| formula | space group | case | method | remark | result | expt. |
|---|---|---|---|---|---|---|
| IrPdGeSi | Pm, no. 6 | (100) plane strained biaxially by -2.4% | DFT (LDA) | doubtful | energy relative to the unstrained cell 16.73 meV/atom | - |
| Zn4SiGe3N8 | P1 | - | DFT-r2SCAN | - | longest distance from Si to its first shell of neighbours 1.780 Å | - |
| InGaAsSb | R3m | +0.75% uniaxial strain along [11-20] | DFT (LDA) | - | energy relative to the unstrained cell 0.331 meV/atom; uniaxial stress, positive in tension 0.556 GPa | - |
| Ga2Al2GeO8 | C2/m, no. 12 | - | MACE-MPA-0 (machine-learned potential) | - | volume 10.9 Å³ per atom | - |
| ordered In1.5Al0.5O3 | R3, no. 146 | - | DFT-r2SCAN | doubtful: it includes the strain energy of another functional's geometry | formation energy -2.13 eV per atom | - |
| Hf3NbC2N2 | Cm | - | DFT-PBE | - | lattice constant a 10.71 Å; lattice constant b 3.220 Å; lattice constant c 5.578 Å; density 11.92 g/cm³; mean distance to the nearest neighbour 2.249 Å; β of the conventional cell 99.97 ° | - |
| simple cubic As | - | - | vdW-DF | - | volume 22.8 Å³ per atom | As (R-3m): volume 21.33 Å³/atom (78 K, diffraction) |
| Tl2Ga2Se3Te | P3m1, no. 156 | - | SevenNet-0+D3(BJ) (machine-learned potential) | - | shear modulus (Hill average) 7.42 GPa; Young's modulus (Hill average) 20.33 GPa; elastic constant C11 52.00 GPa; elastic constant C12 24.49 GPa; elastic constant C13 15.28 GPa; elastic constant C33 31.12 GPa | - |
| Al3P2As | Imm2, no. 44 | uniaxial strain ε = -1.5% along [001] | DFT-PBEsol | - | volume 21.1 Å³ per atom | - |
| SnC | P63/mmc, no. 194 | keeping the TiC lattice | MACE-MPA-0 (machine-learned potential) | - | elastic constant C11 604.9 GPa; elastic constant C12 619.9 GPa; elastic constant C13 303.1 GPa; elastic constant C33 714.6 GPa; elastic constant C44 60.58 GPa | - |
| CaHfNi2C2 | P-4m2, no. 115 | (001) plane strained biaxially by -1% | DFT (LDA) | - | volume 13.4 Å³ per atom | - |
| AlN | Fm-3m | - | DFT-HSE06 | - | computed smallest direct gap 6.922 eV | AlN (F-43m): smallest direct gap 5.93 eV (film, spectroscopic ellipsometry) |
| Cu5Pt3Ni2 | P2/m | - | DFT (LDA) | doubtful | formation energy -0.04 eV per atom | - |
| Y2MnFePb2 | P-4m2, no. 115 | - | DFT-PBEsol | - | magnetic moment 1.01 μB per atom | - |
| LiAlI4 | P-4m2, no. 115 | - | PET-OMat-S+D3(BJ) (machine-learned potential) | - | volume 33.1 Å³ per atom | - |
| Rh3Co7 | P3m1, no. 156 | (0001) plane strained biaxially by +2% | PET-OMat-S (machine-learned potential) | - | volume 12.3 Å³ per atom | - |